{"compound": "RbLa2CuTeS3", "space_group": "Cmcm, #63", "method": "r²SCAN", "ΔH_f [eV/atom]": -1.84}
{"compound": "MgZn2P2", "space_group": "Pmn21, #31", "method": "r²SCAN", "ΔH_f [eV/atom]": -0.45}
{"compound": "MgPt4Al4", "space_group": "R-3m, #166", "method": "GGA-PBE", "net magnetic moment μ [μB per atom]": 0.00}
{"compound": "LiAgBr2", "space_group": "P4/mmm, #123", "system": "temperature: 300", "method": "self-consistent phonons (a learned potential corrected by r2SCAN, on DFT's structure as the potential relaxed it when warm)", "SCPH lowest static phonon frequency of the superlattice at 300 K with an interatomic potential corrected to the r2SCAN level [cm⁻¹]": 25, "static-limit frequency of the lowest-lying mode that doubles the unit cell, from SCPH at 300 K with a machine-learned potential corrected to the r2SCAN level [cm⁻¹]": 27, "lowest static optical phonon frequency at Γ (SCPH, r²SCAN-corrected potential, 300 K) [cm⁻¹]": 42, "SCPH static frequency of the lowest Γ-point optical mode (if polar) at 300 K with an r2SCAN-corrected MLIP [cm⁻¹]": 42, "degree of anharmonicity σ at 300 K from SCPH, as relaxed with a machine-learning potential corrected to r²SCAN": 0.53, "F_vib(300 K, SCPH, r2SCAN-corrected MLIP) [meV per atom]": -65.0}
{"compound": "LaCoH5", "space_group": "Immm, #71", "method": "r2SCAN+rVV10", "net magnetic moment μ [μB per atom]": 0.00}
{"compound": "Rb2LiPO4", "space_group": "F-43m", "method": "HSE", "theoretical smallest direct band-gap energy E_g,dir [eV]": 5.90}
{"compound": "SnIF", "space_group": "Pmn21, #31", "method": "r2SCAN+rVV10", "density ρ [g/cc]": 5.49, "formation energy ΔE_cp relative to the most competing phases [meV per atom]": 31, "cohesive energy per atom [eV/atom]": 3.40}
{"compound": "NaPbOBr", "space_group": "P4/nmm, #129", "method": "r2SCAN+rVV10", "net magnetic moment μ [μB per atom]": 0.00}
{"compound": "Ir5CuZn2B2", "space_group": "P4/mbm, #127", "method": "r²SCAN", "cell volume per atom [Å3/atom]": 12.4}
{"compound": "HgXe3", "space_group": "P63/mmc", "method": "r2SCAN+D4", "effective mass of electrons [m_0]": 1.01}
{"compound": "NiSiS", "space_group": "Pca21, #29", "method": "r2SCAN, of the electrons alone, at long wavelengths", "RI": 4.378, "refractive index anisotropy (Δn)": 0.063}
{"compound": "YNi2Si2", "space_group": "I4/mmm", "method": "r²SCAN", "cell volume per atom [Å3/atom]": 14.8, "lab value": "volume 14.97 Å³/atom (diffraction)"}
{"compound": "Na3AuN4", "space_group": "P-3m1", "method": "r²SCAN", "density ρ [g/cc]": 4.46, "formation energy ΔE_cp relative to the most competing phases [meV per atom]": 86, "cohesive energy per atom [eV/atom]": 3.33, "density of states at the Fermi energy [per eV per atom]": 0.51}
{"compound": "LiCaAcN2", "space_group": "P3m1, #156", "method": "GW (G0W0@r2SCAN)", "theoretical band gap E_g [eV]": 2.76}
{"compound": "Ca3Au3SnAs2", "space_group": "P-62m", "method": "PBEsol, fully quasi-harmonic", "mean linear thermal expansion coefficient at 300 K (full QHA, PBEsol) [×10⁻⁶ K⁻¹]": 23.6}
{"compound": "Sr2BiTaO6", "space_group": "P21/c", "method": "a calculation of effective masses (r2SCAN on HSE06's structure, without spin-orbit coupling)", "r2SCAN-calculated average m_h* [m_0]": 0.59, "electron effective mass for density of states calculations [m_0]": 0.55, "electron effective mass in the lightest direction [m_0]": 0.52, "m*_e along the heaviest axis [m_0]": 0.71, "energy separation to the next conduction band at the CBM [eV]": 0.25, "hole density-of-states effective mass [m_0]": 1.01}